Computed values

DFT-HSE06 predicts that Li2V3O7 (space group P1, No. 1) has a magnetic moment of 0.00 μB/atom.

r2SCAN+rVV10 gives WMo2Br12 (space group P-31m, No. 162) a calculated least direct gap of 0.51 eV.

PBEsol+DMFT at 600 K with a fixed double counting, paramagnetic gives HfFeCo (space group Imma, No. 74) (double counting: fixed, kelvin: 600) a paramagnet's gap by DMFT of 0.0 eV, a mass enhancement by DMFT of 2.0, an electronic heat capacity coefficient γ by DMFT, per formula unit of 21.8 mJ/(mol K²), a paramagnet's largest lasting local moment along one axis by DMFT of 1.0 μB and a largest instantaneous local moment along one axis by DMFT of 2.03 μB.

r2SCAN+rVV10 predicts that ZnPdF6 (space group P21/c) has a shear modulus of 21 GPa and a Young's modulus of 53 GPa.

HSEsol gives Be2PdS3 (space group P-4m2, No. 115) a calculated least direct gap of 2.70 eV and an energy above competing phases of 9 meV/atom.

r2SCAN+rVV10 gives BaGdTh2As4 (space group R-3m, No. 166) a volume of 28.6 Å³/atom.

HSEsol gives Cu2ZnB2S5 (space group P1, No. 1) a formation energy of -0.57 eV/atom.

DFT-r2SCAN predicts that U7Si2P (space group I4mm, No. 107) (remark: the magnetic order is undecided) has a largest atomic moment of 2.25 μB, a magnetisation of 0.00 T, a size of the spin polarisation at Fermi level of 0.0 % and a lead of parallel spins over the best other order of -13 meV per magnetic atom.

HSEsol predicts that Rb2CuRhCl6 (space group P-3m1) has a calculated band gap of 2.07 eV.

In experiments on Zn (P63/mmc), the volume is 15.21 Å³/atom (diffraction). DFT-r2SCAN gives Zn (space group R-3m, No. 166) a volume of 15.0 Å³/atom.

r2SCAN+U gives KNi2AsO6 (space group P312, No. 149) a formation energy of -1.38 eV/atom.

DFT-r2SCAN gives KMnH3 (space group Pm-3m, No. 221) a calculated band gap of 2.25 eV.

r2SCAN+rVV10 predicts that Rb4Cu4Br8Cl3 (space group P4/mmm, No. 123) has a largest atomic moment of 0.28 μB, a magnetisation of 0.01 T, a size of the spin polarisation at Fermi level of 20 % and a lead of parallel spins over the best other order of 7 meV per magnetic atom.

r2SCAN+rVV10 predicts that LiN3 (space group C2/m, No. 12) has a shear modulus of 20 GPa and a Young's modulus of 52 GPa.

DFT-r2SCAN gives RbGdPt4 (space group F-43m, No. 216) a calculated band gap of 0.00 eV.

r2SCAN+U gives CsMnSiO4 (space group R-3m) (remark: the magnetic order is undecided) a largest atomic moment of 3.33 μB, a magnetisation of 0.36 T, a size of the spin polarisation at Fermi level of 100 % and a lead of parallel spins over the best other order of 0.0 meV per magnetic atom.